Simulation summary

When Ti2CrPt [Fm-3m, no. 225] is calculated with DFT-PBEsol, the crystallographic density Dx is 10.05 g cm⁻³, the ⟨dNN⟩ is 2.640 angstrom, the lattice constant a is 6.096 angstrom and the average of the 8 shortest interatomic distances from the Cr site is 2.640 angstrom.
When PtCu3 [Pm-3m, no. 221] is calculated with DFT (LDA), the atomic volume is 12.0 Å^3/atom.
When AlIn2GaN4 [Cm, no. 8] is calculated with GFN1-xTB (tight binding), the atomic volume is 14.8 Å^3/atom.
We ran DFT (LDA) on a nanosheet of Sb2Se2Te (biaxially strained in plane by -1.5%) (remark: doubtful) and found that its conduction band minimum below the vacuum level is 4.55 eV.
We ran PBE+D3(BJ) on CaB2I8 [P-3m1] and found that its me* is 0.38 m₀.
When TiVMnCo [P4mm, no. 99] is calculated with PET-OMat-S (machine-learned potential), the single-crystal elastic constant C44 is 68.57 GPa, the Poisson's ratio (Voigt–Reuss–Hill average) is 0.315, the longitudinal wave speed cL in a polycrystal is 6.401 km s⁻¹, the aggregate shear-wave velocity VS is 3.328 km s⁻¹ and the Debye temperature ΘD from the average sound velocity is 477.9 K.
We ran MACE-MPA-0 (machine-learned potential) on ζ-diniobium pentoxide (remark: doubtful: it includes the strain energy of another functional's geometry) and found that its E_form is -2.70 eV per atom. In experiments on Nb2O5 (phase not stated), the formation enthalpy is -1905 kJ/mol (298 K).
We ran DFT (r2SCAN) on BiNbTe4 [Imma, no. 74] ((010) in-plane biaxial strain of +0.5%) and found that its strain energy per atom is 0.211 meV atom⁻¹ and its average of the two in-plane principal stresses (tension taken as positive) is 0.219 GPa.
We ran LAK on gray tin (elemental tin) and found that its atomic volume is 38.1 Å^3/atom. Experimentally, it has a volume of 34.19 Å³/atom (diffraction).
When La4Fe3O10 [I4/mmm] is calculated with DFT-PBEsol, the atomic volume is 11.9 Å^3/atom.
When niobium(IV) oxide [C2/m, no. 12] ((100) in-plane biaxial strain of +2.4%) is calculated with DFT (r2SCAN) (remark: doubtful), the shortest Nb–neighbor distance in the first coordination shell is 1.779 angstrom.
We ran GW (G0W0 from LDA) on CsCl-type caesium iodide [Pm-3m, no. 221] and found that its theoretical energy band gap is 5.46 eV. Experiment gives CsI (Pm-3m) a band gap of 6.4 eV (B2 (CsCl type), at zero pressure).